First-principles data

* Mg2NbIn (P4/mmm): PET-OMat-S (machine-learned potential) (remark: without LO-TO splitting) top zone-centre optical mode 291 cm^-1
* Ta2W2Ti (I4mm): GGA-PBEsol (remark: without LO-TO splitting) top zone-centre optical mode 249 cm^-1
* Ti2NbB2 (P4/mbm): HSE (remark: without LO-TO splitting) top zone-centre optical mode 677 cm^-1
* Ca2Mg3Al (R-3m): AM05 (remark: without LO-TO splitting) top zone-centre optical mode 336 cm^-1
* Pb3Nb2O8 (R-3m): HSE (remark: without LO-TO splitting) top zone-centre optical mode 894 cm^-1
* NaBaZr2O6 (P4/mmm): HSE (remark: without LO-TO splitting) top zone-centre optical mode 742 cm^-1
* RbLiZn3O4 (Cm): GGA-PBEsol (remark: without LO-TO splitting) top zone-centre optical mode 612 cm^-1
* ZrRh2Li (P4/mmm), +2.4% shear, axes [110] and [001]: MACE-MPA-0 (machine-learned potential) (remark: without LO-TO splitting) top zone-centre optical mode 415 cm^-1
* BaAu3Ag2 (P6/mmm): vdW-DF2 (remark: without LO-TO splitting) top zone-centre optical mode 158 cm^-1
* ScV3O6 (R3): MACE-MPA-0 (machine-learned potential) (remark: without LO-TO splitting) top zone-centre optical mode 681 cm^-1
* YRu (P6_3/mmc): HSE03 (remark: without LO-TO splitting) top zone-centre optical mode 328 cm^-1
* GeHf2Te3 (P-3m1): HSE (remark: without LO-TO splitting) top zone-centre optical mode 181 cm^-1
* Sr2Ge3Al5 (P-4m2): PET-MAD-S 1.6 (machine-learned potential) (remark: without LO-TO splitting) top zone-centre optical mode 325 cm^-1
* Cs3Bi2Br9 (caesium bismuth bromide) (P-3m1): r²SCAN (remark: without LO-TO splitting) top zone-centre optical mode 190 cm^-1 [experimental value: highest zone-centre phonon = 191.1 cm⁻¹ (powder, 295 K, Raman scattering)]
* Pt5GaP (P4/mmm): HSE (remark: without LO-TO splitting) top zone-centre optical mode 356 cm^-1
* YScCu2Ga2 (P-3m1), at 3 GPa: PET-OMAD-S (machine-learned potential) (remark: without LO-TO splitting) top zone-centre optical mode 247 cm^-1
* BaPtCuGe2 (I-4m2): HSE (remark: without LO-TO splitting) top zone-centre optical mode 196 cm^-1
* SnB2TiS6 (R-3): SevenNet-l3i5 (machine-learned potential) (remark: without LO-TO splitting) top zone-centre optical mode 820 cm^-1
* Fr5CuO2Te (P4/mmm), -2% biaxial strain in the (110) plane: HISS (remark: without LO-TO splitting) top zone-centre optical mode 632 cm^-1
* IrCu (P4/nmm): optB86b-vdW (remark: without LO-TO splitting) top zone-centre optical mode 239 cm^-1
* InAl4N3As2 (I-4m2): GGA-PBEsol (remark: without LO-TO splitting) top zone-centre optical mode 602 cm^-1
* CuInAl3GaO8 (R3m), ε_biax = -1.5% in the (0001) plane, all other strains zero: HSE (remark: without LO-TO splitting) top zone-centre optical mode 818 cm^-1
* MoMn3Ge2C2 (P3m1): SevenNet-l3i5 (machine-learned potential) (remark: without LO-TO splitting) top zone-centre optical mode 569 cm^-1
* Pb3SnSeTe3 (P4/mmm), +3% biaxial strain in the (001) plane, other dimensions held: LDA (remark: without LO-TO splitting) top zone-centre optical mode 125 cm^-1
* HgZn3S2Se2 (Pm): HSE (remark: without LO-TO splitting) top zone-centre optical mode 315 cm^-1
* cubic strontium ferrate(IV), +4.5% [001] uniaxial strain: MACE-MPA-0 (machine-learned potential) (remark: without LO-TO splitting) top zone-centre optical mode 444 cm^-1 [experimental value: unstrained SrFeO3 (cubic perovskite, Pm-3m): highest zone-centre phonon = 559 cm⁻¹ (300 K, far-infrared ellipsometry)]
* titanium(IV) oxide-II: GGA-PBEsol (remark: without LO-TO splitting) top zone-centre optical mode 806 cm^-1 [experimental value: TiO2 (rutile, P42/mnm): highest zone-centre phonon = 826 cm⁻¹ (single crystal, B2g mode)]
* Al4B2N4AsP (Cm): GGA-PBEsol (remark: without LO-TO splitting) top zone-centre optical mode 796 cm^-1
* NaMg2AlS4 (I-42m): r2SCAN+D4 (remark: without LO-TO splitting) top zone-centre optical mode 446 cm^-1
* PtZn2In (I-4m2): SevenNet-0 (machine-learned potential) (remark: without LO-TO splitting) top zone-centre optical mode 159 cm^-1
* Y2SeH4 (R-3m): GGA-PBEsol (remark: without LO-TO splitting) top zone-centre optical mode 1223 cm^-1
* Cs2TaOI4Br (I4mm): WC (remark: without LO-TO splitting) top zone-centre optical mode 931 cm^-1